Crystal, Space group, Case, measured, Theory, Result
C1b MnNiSb, -, +1.5% (001) biaxial strain, "unstrained MnNiSb (F-43m): ordered moment = 3.85 μB (for Mn, XMCD sum rules)", r2SCAN meta-GGA, density of electronic states g(E) within roughly 0.2 eV on either side of the Fermi level 0.274 states/eV per atom; average band velocity magnitude at EF 7.930 10⁵ m/s; spin polarisation of the electronic states near the Fermi level 61.17 %; max. atomic spin moment ms 3.915 Bohr magnetons
Mn2WGe, "P4/mmm, #123", -, -, SCAN, density of electronic states g(E) within roughly 0.2 eV on either side of the Fermi level 0.282 states/eV per atom; average band velocity magnitude at EF 4.450 10⁵ m/s
CoLaO3, "Imma, #74", -, -, r2SCAN meta-GGA, density of electronic states g(E) within roughly 0.2 eV on either side of the Fermi level 0.105 states/eV per atom; spin polarisation of the electronic states near the Fermi level 96.90 %; max. atomic spin moment ms 1.875 Bohr magnetons
GaZnTiMg, "Pmmm, #47", -, -, r2SCAN meta-GGA, density of electronic states g(E) within roughly 0.2 eV on either side of the Fermi level 0.426 states/eV per atom; average band velocity magnitude at EF 4.607 10⁵ m/s
CuW, "Pmma, #51", -, -, r2SCAN meta-GGA, density of electronic states g(E) within roughly 0.2 eV on either side of the Fermi level 0.568 states/eV per atom; average band velocity magnitude at EF 4.849 10⁵ m/s
rutile WO2, "P4_2/mnm, #136", +1% (100) biaxial strain, -, OFR2, density of electronic states g(E) within roughly 0.2 eV on either side of the Fermi level 0.313 states/eV per atom; elastic strain energy 2.394 meV per atom; ⟨σ∥⟩ (tension positive) 3.558 GPa
InAg4Au, "Cmmm, #65", -, -, HSEsol, density of electronic states g(E) within roughly 0.2 eV on either side of the Fermi level 0.242 states/eV per atom
Sb3Se4, "R-3m, #166", -1.2% uniaxial strain parallel to [11-20], -, vdW-DF, density of electronic states g(E) within roughly 0.2 eV on either side of the Fermi level 0.436 states/eV per atom; uniaxial stress σ (positive in tension) 0.323 GPa